DFT results

crystal & symmetry & system & functional & cell volume per atom [Å³/atom] & expt. \\
\hline
rhombohedral La$_{4}$Sc & R$\bar{3}$m, No. 166 & at 2 GPa & hybrid DFT (HSE06) & 33.3 & - \\
tetragonal YZrSb & I4/mmm, No. 139 & - & hybrid DFT (HSE06) & 25.2 & - \\
hexagonal Ta$_{2}$Al & P6$_{3}$/mmc, No. 194 & - & PET-OMat-S (machine-learned potential) & 17.3 & - \\
wurtzite AlN & P63mc & - & DFT-PBEsol & 10.5 & volume = 10.43 Å³/atom (diffraction) \\